{"compound": "SiC", "space_group": "P63/mmc", "method": "SCAN", "density of states within about 0.2 eV of the Fermi level [states/eV per atom]": 0.097}
{"compound": "ZrWO₅", "space_group": "Pmn2₁, #31", "system": "under biaxial strain of +3.6% in the (010) plane, other dimensions fixed", "method": "PET-OMAD-S (machine-learned potential)", "energy relative to the unstrained cell [meV/atom]": 38.27, "mean in-plane stress, positive in tension [GPa]": 10.09}
{"compound": "Bi₄Sb", "space_group": "I4/mmm, #139", "method": "GGA-PBEsol", "density of states within about 0.2 eV of the Fermi level [states/eV per atom]": 0.653}
{"compound": "Sr₂CaF₆", "space_group": "Immm, #71", "system": "under biaxial strain of +2.4% in the (001) plane", "method": "PBE+D3", "theoretical band gap [eV]": 6.77}
{"compound": "PbSiP₂", "space_group": "R3m, #160", "method": "PET-OMAD-S+D3(BJ) (machine-learned potential)", "volume [Å³/atom]": 24.1}
{"compound": "BiTaP₂Cl₂", "space_group": "P-6m2, #187", "method": "SCAN", "remark": "doubtful: it includes the strain energy of another functional's geometry", "energy of formation [eV/atom]": 0.12}
{"compound": "LaZn3Si2", "space_group": "P6/mmm", "system": "started as P63/mcm", "method": "r²SCAN", "energy of formation [eV/atom]": -0.17}
{"compound": "HgZn₃S₄", "space_group": "P3m1, #156", "system": "under biaxial strain of +0.75% in the (0001) plane", "method": "Stillinger-Weber (force field)", "volume [Å³/atom]": 21.2}
{"compound": "Pt5Ga3", "space_group": "Cmmm", "system": "at 10 GPa", "method": "GGA-PBE", "lattice constant a [Å]": 7.426, "lattice constant b [Å]": 7.962, "lattice constant c [Å]": 3.940, "density [g/cm³]": 16.89, "mean distance to the nearest neighbour [Å]": 2.602, "shortest distance from Pt to its first shell of neighbours [Å]": 2.510, "experimental value": "Pt5Ga3 (Cmmm): a = 7.44, b = 8.031, c = 3.948 Å (diffraction, on the paper's own axes)"}
{"compound": "RuNiAl2", "space_group": "Cmmm", "system": "P4/mmm order with 67% unlike pairs", "method": "GGA-PBEsol", "volume [Å³/atom]": 12.5}
{"compound": "Pb₂CdS₂Se", "space_group": "P3m1, #156", "method": "LAK", "volume [Å³/atom]": 26.7}
{"compound": "ZrWAlC", "space_group": "P-3m1", "system": "P3m1 order with 17% unlike pairs", "method": "SevenNet-l3i5 (machine-learned potential)", "volume [Å³/atom]": 15.5}
{"compound": "Ti₂CN", "space_group": "R-3m, #166", "system": "+4.5% uniaxial deformation along [1-100]", "method": "revTPSS", "theoretical band gap [eV]": 0.00}
{"compound": "WP", "space_group": "P-6m2, #187", "method": "MACE-MPA-0 (machine-learned potential)", "elastic constant C44 [GPa]": 160.1, "Poisson's ratio (Hill average)": 0.315, "longitudinal speed of sound in a polycrystal [km/s]": 6.272, "transverse speed of sound in a polycrystal [km/s]": 3.258, "elastic Debye temperature [K]": 446.4, "experimental value": "WP (Pnma): Debye temperature = 472 K (single crystal, calorimetric, low-temperature specific heat)"}
{"compound": "GaSc5N6", "space_group": "P-6m2", "system": "+3% uniaxial strain along [0001]", "method": "r²SCAN", "lattice constant a [Å]": 3.655, "lattice constant c [Å]": 13.80, "density [g/cm³]": 3.938, "mean distance to the nearest neighbour [Å]": 2.110, "shortest distance from N to its first shell of neighbours [Å]": 2.110, "longest distance from N to its first shell of neighbours [Å]": 2.345}
{"compound": "tetragonal BaTiO3", "space_group": "P4mm", "system": "-1% uniaxial strain along [100]", "method": "HSE", "theoretical smallest direct gap [eV]": 3.811, "experimental value": "unstrained BaTiO3 (P4mm): smallest direct gap = 3.05 eV (298 K, optical absorption)"}
{"compound": "PtReSe₄", "space_group": "P2/m, #10", "method": "optB88-vdW", "density of states within about 0.2 eV of the Fermi level [states/eV per atom]": 0.669}
{"compound": "Nb₅CN₄", "space_group": "R-3m, #166", "system": "10 GPa", "method": "DFT-LDA", "density of states within about 0.2 eV of the Fermi level [states/eV per atom]": 0.411}
{"compound": "pyrite-type PtBi₂", "space_group": "Pa-3, #205", "method": "r²SCAN", "density of states within about 0.4 eV of the Fermi level [states/eV per atom]": 0.314}
{"compound": "InAl₅Sb₂As₄", "space_group": "Pmm2, #25", "method": "SevenNet-l3i5 (machine-learned potential)", "shear modulus (Hill average) [GPa]": 24.38, "Young's modulus (Hill average) [GPa]": 64.04, "Poisson's ratio (Hill average)": 0.314, "Vickers hardness (empirical estimate) [GPa]": 3.681, "longitudinal speed of sound in a polycrystal [km/s]": 4.680, "transverse speed of sound in a polycrystal [km/s]": 2.439}
{"compound": "PdNiSi₂", "space_group": "Pmn2₁, #31", "system": "under biaxial strain of -3.6% in the (010) plane", "method": "r²SCAN", "density of states within about 0.2 eV of the Fermi level [states/eV per atom]": 0.267}
{"compound": "NiBr₂", "space_group": "P-3m1, #164", "system": "3 GPa", "method": "r²SCAN", "largest spin moment on one atom [μB]": 1.536, "experimental value": "NiBr2 (R-3m) at ambient pressure: ordered moment = 2 μB (for Ni)"}
{"compound": "Cu₂MnSnS₄", "space_group": "I-42m, #121", "system": "at the lattice parameters of Cu₂MnSnSe₄", "method": "GGA-PBE", "net moment [μB/atom]": 0.61, "experimental value": "unstrained Cu2MnSnS4 (I-42m): saturation moment per atom = 0.5875 μB (in a saturating field, 1.4 K, vibrating-sample magnetometry)"}
{"compound": "α-Sr₃P₂O₈", "method": "PBE0", "theoretical band gap [eV]": 8.28}
{"compound": "Co₂FeMg", "space_group": "P4/mmm, #123", "method": "GGA-PBEsol", "volume [Å³/atom]": 12.1}
{"compound": "Ni2GeSi", "space_group": "Pmc21", "system": "+0.5% biaxial strain in the (010) plane", "method": "GGA-PBEsol", "volume [Å³/atom]": 12.5}
{"compound": "B2 ScAg", "space_group": "Pm-3m", "method": "PBE+D2", "bulk modulus [GPa]": 82}
{"compound": "MoSeTe", "space_group": "P-6m2, #187", "system": "under biaxial strain of -3% in the (0001) plane", "method": "rev-vdW-DF2", "mean in-plane stress, positive in tension [GPa]": -6.142}
{"compound": "In4Sb3Bi", "space_group": "Cm", "method": "LAK", "theoretical band gap [eV]": 0.00}
{"compound": "Ni₃Ga₄", "space_group": "C2/m, #12", "method": "GGA-PBE", "density [g/cm³]": 7.291, "mean distance to the nearest neighbour [Å]": 2.437, "lattice constant a [Å]": 11.62, "lattice constant b [Å]": 3.849, "lattice constant c [Å]": 4.829, "β of the conventional cell [°]": 106.3}
{"compound": "W₂V₃C₅", "space_group": "I-4m2, #119", "system": "at the lattice parameters of W₂Si₃C₅", "method": "SCAN", "density of states within about 0.2 eV of the Fermi level [states/eV per atom]": 0.551}
{"compound": "YTaO₄", "space_group": "P-4m2, #115", "method": "GGA-PBE", "remark": "doubtful", "mean distance to the nearest neighbour [Å]": 2.100, "mean distance from the Y site to its 4 nearest neighbours [Å]": 2.179}